Simulation summary

Task: estimate the GFN1-xTB (tight binding) result for Ga3ScO6 (R3, No. 146) (remark: without LO-TO splitting).
Answer: highest Γ-point phonon frequency 591 cm^-1

Q: What does PBE+D3(BJ) give for BiNbBr8 (C2/m, No. 12) (biaxial ε_∥ = -0.75%, (001) plane)?
A: The longest Bi–X distance (X = first-shell neighbor) is 2.901 Å and the strain perpendicular to the (001) plane is 0.514 %.

Q: What does PBE+D3(BJ) give for AlB2N2P (Cm, No. 8) (uniaxial [001] strain of -1.5%)?
A: The wavenumber of the lowest-lying optical phonon at the Brillouin zone centre (negative if imaginary) is 181.3 cm^-1, the ε_∞ (isotropic average) is 6.013 and the zero-frequency electronic refractive index (directional average) is 2.452.

Task: estimate the LDA result for Y6InGaN8 (C2/m, No. 12) (uniaxial [010] strain of -0.8%) (remark: doubtful).
Answer: effective mass of electrons 0.32 m_0

Q: What does PBE give for Ce4AuAgCu2 (Pmmm, No. 47)?
A: The electronic density of states near the Fermi level (within about 0.2 eV) is 2.375 states/eV per atom.

Q: What does PET-MAD-S 1.6+D3(BJ) (machine-learned potential) give for YScAlN3 (P3m1, No. 156)?
A: The volume per atom is 11.2 Å³ per atom.

Q: What does HSEsol give for zinc tin antimonide (I-42d, No. 122)?
A: The calculated minimum direct band gap is 0.425 eV.
As measured, it has a band gap of 0.4 eV (chalcopyrite).

Q: What does PBEsol give for cubic tantalum(IV) carbide?
A: The electronic density of states near the Fermi level (within about 0.2 eV) is 0.308 states/eV per atom, the Fermi velocity averaged over the Fermi surface is 9.815 10⁵ m/s, the G_H is 227.9 GPa, the VRH-averaged elastic modulus E is 560.6 GPa, the second-order elastic constant C11 is 770.0 GPa and the second-order elastic constant C12 is 134.1 GPa.
In experiments on it, the shear modulus is 216 GPa (room-temperature experiment of Brown et al. 1966), the Young's modulus is 560 GPa, the C11 is 595 GPa (B1, single crystal, ultrasonics) and the C12 is 150 GPa (B1, single crystal, neutron data).

Task: estimate the PBEsol result for Fe6Zn2CSe (P4/mmm, No. 123).
Answer: electronic density of states near the Fermi level (within about 0.2 eV) 0.832 states/eV per atom, spin polarisation in the vicinity of the Fermi level -44.21 % and largest single-site spin moment (m_max) 2.363 μ_B

Q: What does r2SCAN give for ordered K0.5Na1.5Ga3 (I4mm, No. 107)?
A: The lattice parameter a is 5.960 Å, the cell parameter along the c axis is 13.65 Å, the D_calc is 3.607 g/cm³, the average nearest-neighbor distance is 2.779 Å, the minimum distance from Na to its nearest neighbors is 3.103 Å and the longest Na–X distance (X = first-shell neighbor) is 3.713 Å.

Task: estimate the LDA result for Hg2SnSe4 (I-4) (-1% biaxial strain in the (001) plane).
Answer: lattice parameter a 5.671 Å, cell parameter along the c axis 11.54 Å, D_calc 7.477 g/cm³, average nearest-neighbor distance 2.579 Å, minimum distance from Se to its nearest neighbors 2.551 Å and longest Se–X distance (X = first-shell neighbor) 2.650 Å
Measurements on unstrained Hg2SnSe4 (thiogallate (defect chalcopyrite), I-4) find a = 5.777 Å and a density of 7.13 g/cm³ (calculated from lattice parameters, X-ray).

Task: estimate the rSCAN result for ScGaSb2 (P3m1, No. 156).
Answer: effective mass of electrons 0.69 m_0